Calculated properties

Within GGA-PBEsol, NaCd (#59) is found to have a lattice constant a of 3.139 angstrom, a b of 5.158 angstrom, a cell length c of 5.953 angstrom, a ρ_calc of 4.665 g cm⁻³ and a ⟨dNN⟩ of 3.137 angstrom. Measurements on Pt (Fm-3m) find a C44 of 76.5 GPa (fcc), a Poisson's ratio of 0.377 (293 K), a longitudinal speed of sound of 4.08 km/s (ultrasonic), a transverse speed of sound of 1.67 km/s (298 K) and a Debye temperature of 234 K (bulk value, not surface). Within GGA-PBE, face-centered cubic platinum is found to have a c44 of 62.86 GPa, an isotropic Poisson ratio (VRH) of 0.398, a vL (polycrystal) of 3.947 km/s, a transverse acoustic velocity vT in polycrystalline form of 1.622 km/s and a Debye temperature from elastic constants of 218.8 K. InTaO4 (indium orthotantalate) (#36) was studied in GGA-PBE, where its enthalpy of formation equals -2.2 eV per atom. Within GGA-PBE, Pb2Si4C3Ge3 (P3m1) is found to have an electronic density of states near the Fermi level (within about 0.4 eV) of 0.203 states/eV per atom.